CuAlBr4 (P-42c); HSE06; calculated least direct gap: 4.11 eV [experiment: optical gap 4.39 eV (powder, diffuse reflectance onset)]
NaGeSi2As3 (C2/m); HSE06; calculated least direct gap: 1.83 eV
In2HfSe3 (C2/m); HSE06; calculated least direct gap: 1.19 eV; calculated band gap with spin-orbit coupling: 0.94 eV
Lu2BeS4 (Pnma); HSE06; calculated least direct gap: 3.45 eV; calculated band gap with spin-orbit coupling: 3.39 eV
GdHg11PSe4S7 (Pc); HSE06; calculated least direct gap: 1.08 eV
NaLiPbPt2Ir4B7N7Te12 (P3); HSE06; calculated least direct gap: 0.35 eV
LiSbO2 (C2/c); r2SCAN; calculated least direct gap: 2.88 eV
HfGe8Si3Se24 (P1); HSE06; calculated least direct gap: 2.26 eV
Mg2CdZnTe4 (P-42m); HSE06; calculated least direct gap: 2.45 eV; calculated band gap with spin-orbit coupling: 2.17 eV
Pm2Y2O5Se (P-3m1); HSE06 (remark: 4f levels left out); calculated least direct gap: 3.52 eV; calculated band gap with spin-orbit coupling: 3.05 eV
Ba3InAs3 (Pnma); HSE06; calculated least direct gap: 1.05 eV; calculated band gap with spin-orbit coupling: 0.96 eV
Cs2In2Sb3 (C2/m); r²SCAN+rVV10; calculated least direct gap: 0.96 eV
orthorhombic GeSe; HSE06; calculated least direct gap: 1.30 eV; calculated band gap with spin-orbit coupling: 0.90 eV [experiment: smallest direct gap 1.15 eV (single crystal, room-temperature absorption), band gap 1.2 eV (optical)]
Sr2TeF2 (P-3m1); HSE06; calculated least direct gap: 2.60 eV
BaAg2SiTe4 (I222); HSE06; calculated least direct gap: 0.57 eV
HfSnO3 (R-3); r2SCAN; calculated least direct gap: 3.78 eV
LiYF4 (Ia-3d); HSE06; calculated least direct gap: 8.97 eV [experiment: LiYF4 (scheelite, I41/a): band gap 10.3 eV (single crystal)]
Tl2CaS4 (R-3m); HSE06+D3; calculated least direct gap: 0.82 eV; calculated band gap with spin-orbit coupling: 0.78 eV; density: 5.34 g/cm³; energy above competing phases: 86 meV/atom
Zn2AuInSe4 (I-42m); HSE06; calculated least direct gap: 0.94 eV; calculated band gap with spin-orbit coupling: 0.84 eV; density: 6.23 g/cm³; energy above competing phases: 50 meV/atom
SrO2 (Pna21); HSE06; calculated least direct gap: 5.55 eV
Sr2WO4(O2) (P21/c); HSE06; calculated least direct gap: 4.59 eV; calculated band gap with spin-orbit coupling: 4.58 eV; density: 5.13 g/cm³; energy above competing phases: 59 meV/atom
YBiMg2O6 (R3); HSE06; calculated least direct gap: 3.52 eV
La3WO6Cl3 (P63/m); HSE06; calculated least direct gap: 4.54 eV [experiment: optical gap 3.84 eV (powder, diffuse reflectance)]
Li10Mg3Zn7N10 (Pmn21); HSE06; calculated least direct gap: 2.02 eV
Cs18Ti4O17 (P-1); HSE06; calculated least direct gap: 2.31 eV
Zn2GeSiAs4 (I-4); HSE06; calculated least direct gap: 1.59 eV; calculated band gap with spin-orbit coupling: 1.35 eV
AgFeSe2 (Ibam); HSE06; calculated least direct gap: 1.96 eV; calculated band gap with spin-orbit coupling: 1.75 eV [experiment: AgFeSe2 (phase not stated): band gap 0.3 eV]
Cd3Zn7Al4Se15 (P1); HSE06; calculated least direct gap: 2.88 eV
Bi8Ge3O18 (P1); HSE06; calculated least direct gap: 3.70 eV
NaSn2(PO4)3 (R-3); HSE06; calculated least direct gap: 6.00 eV; calculated band gap with spin-orbit coupling: 5.93 eV
orthorhombic In2Mo3O12; HSE06; calculated least direct gap: 5.52 eV
RbTaO3 (Pm-3m); HSE06; calculated least direct gap: 3.93 eV; calculated band gap with spin-orbit coupling: 3.34 eV; density: 8.00 g/cm³; energy above competing phases: 63 meV/atom